Ge5Si (Imm2) (-0.75% biaxial strain in the (001) plane) was studied in HSE06@PBE, where its computed VBM–CBM gap equals 0.92 eV.
Within PBEsol, YAlN2 (P4/mmm, no. 123) (keeping the ScAlN2 lattice) (remark: doubtful: the gap is so narrow that the bands may be crossed or inverted) is found to have a computed VBM–CBM gap of 0.05 eV.
Within r2SCANh, Al5InN6 (P-3m1) is found to have a computed VBM–CBM gap of 4.63 eV.
Within rSCAN, hexagonal lanthanum oxysulfide (P-3m1, no. 164) (biaxially strained by -1.2% in the (10-10) plane) is found to have a computed VBM–CBM gap of 3.41 eV.
SnCdSSe (R3m, no. 160) was studied in LDA, where its computed VBM–CBM gap equals 0.00 eV.
beta-InGaO3 (biaxially strained by +4.5% in the (010) plane) was studied in HSE06@PBE, where its computed VBM–CBM gap equals 2.86 eV. When unstrained InGaO3 (β-Ga2O3 type, C2/m) is measured, the band gap is 3.3 eV (approximate).
monoclinic zirconia (P2_1/c, no. 14) was studied in PBE0@PBE, where its computed VBM–CBM gap equals 6.30 eV. Experiment gives ZrO2 (P21/c) a band gap of 5.5 eV.
Sr2MnCoO6 (P4/mmm) was studied in WC, where its computed VBM–CBM gap equals 0.00 eV.